Calculated properties

When Al2GaIn2P5 (space group No. 8) (biaxially strained by -2% in the (001) plane) is calculated with PBE, the lattice parameter along the a axis is 13.04 Å, the cell parameter along the b axis is 3.933 Å, the lattice parameter c is 9.880 Å, the theoretical density is 3.772 g/cm^3, the avg. NN distance rNN is 2.401 Å and the shortest center-to-vertex distance in the Al coordination polyhedron is 2.353 Å.
We ran PBEsol on Sn6Mn6Mg (space group No. 191) (biaxially strained by +2% in the (0001) plane) and found that its lattice parameter along the a axis is 5.470 Å, its lattice parameter c is 8.707 Å, its theoretical density is 7.848 g/cm^3, its avg. NN distance rNN is 2.716 Å, its shortest center-to-vertex distance in the Mn coordination polyhedron is 2.683 Å and its longest Mn–neighbour distance in the first coordination sphere is 2.813 Å. Experimentally, unstrained Sn6Mn6Mg (P6/mmm) has a = 5.524, c = 9.037 Å (single crystal, XRD).
When Ba2OI2 (space group No. 65) (-1% uniaxial deformation along [010]) is calculated with PBE, the lattice parameter along the a axis is 6.218 Å, the cell parameter along the b axis is 14.85 Å, the lattice parameter c is 3.894 Å, the theoretical density is 5.030 g/cm^3, the avg. NN distance rNN is 3.065 Å and the shortest center-to-vertex distance in the Ba coordination polyhedron is 2.623 Å.
When BiAgSbCl (space group No. 160) (P = 1 GPa) is calculated with PBE, the lattice parameter along the a axis is 4.206 Å, the lattice parameter c is 26.32 Å, the theoretical density is 5.858 g/cm^3, the avg. NN distance rNN is 2.722 Å and the mean distance d_avg of the 4 nearest atoms from the Ag site is 2.639 Å.
We ran PBEsol on PbZnSc4 (space group No. 187) and found that its lattice parameter along the a axis is 4.927 Å, its lattice parameter c is 6.125 Å, its theoretical density is 5.834 g/cm^3 and its avg. NN distance rNN is 2.895 Å.
When SbB7N8 (space group No. 8) (-0.75% uniaxial deformation along [010]) is calculated with PBE+D3(BJ), the lattice parameter along the a axis is 16.62 Å, the cell parameter along the b axis is 2.540 Å, the lattice parameter c is 8.753 Å, the theoretical density is 2.845 g/cm^3, the avg. NN distance rNN is 1.487 Å and the shortest center-to-vertex distance in the B coordination polyhedron is 1.427 Å.
We ran rev-vdW-DF2 on CdTeMoO6 (space group No. 113) and found that its lattice parameter along the a axis is 5.301 Å, its lattice parameter c is 9.058 Å, its theoretical density is 5.637 g/cm^3, its avg. NN distance rNN is 1.880 Å, its shortest center-to-vertex distance in the Mo coordination polyhedron is 1.730 Å and its longest Mo–neighbour distance in the first coordination sphere is 1.869 Å. Measurements on CdTeMoO6 (P-421m) find a = 5.286 Å (tetragonal) and a density of 5.59 g/cm³ (tetragonal, directly measured density).
When Ge2SbGaTe5 (space group No. 156) (ordered P3m1 structure with 40% unlike-atom pairs) is calculated with rev-vdW-DF2, the lattice parameter along the a axis is 4.176 Å, the lattice parameter c is 17.07 Å, the theoretical density is 6.280 g/cm^3 and the avg. NN distance rNN is 2.899 Å.
We ran r²SCAN on SnPbSi4Ge6 (space group Pm) and found that its lattice parameter along the a axis is 5.777 Å, its cell parameter along the b axis is 4.075 Å, its lattice parameter c is 12.20 Å, its theoretical density is 5.055 g/cm^3, its avg. NN distance rNN is 2.427 Å and its conventional-cell β is 90.00 degrees.
When Sr2AsH (space group No. 123) is calculated with PBE, the lattice parameter along the a axis is 5.096 Å, the lattice parameter c is 4.116 Å, the theoretical density is 3.902 g/cm^3, the avg. NN distance rNN is 2.730 Å, the shortest center-to-vertex distance in the As coordination polyhedron is 3.275 Å and the longest As–neighbour distance in the first coordination sphere is 3.275 Å.
When Sn2GeSiO8 (space group C2) is calculated with PBEsol, the lattice parameter along the a axis is 7.040 Å, the cell parameter along the b axis is 7.028 Å, the lattice parameter c is 7.669 Å, the theoretical density is 4.080 g/cm^3, the avg. NN distance rNN is 1.741 Å and the conventional-cell β is 90.37 degrees.
When Nb2CN (space group Pm) (-2% biaxial strain in the (100) plane) is calculated with r²SCAN, the lattice parameter along the a axis is 6.391 Å, the cell parameter along the b axis is 3.084 Å, the lattice parameter c is 8.755 Å, the theoretical density is 8.153 g/cm^3, the avg. NN distance rNN is 2.166 Å and the longest Nb–neighbour distance in the first coordination sphere is 2.303 Å.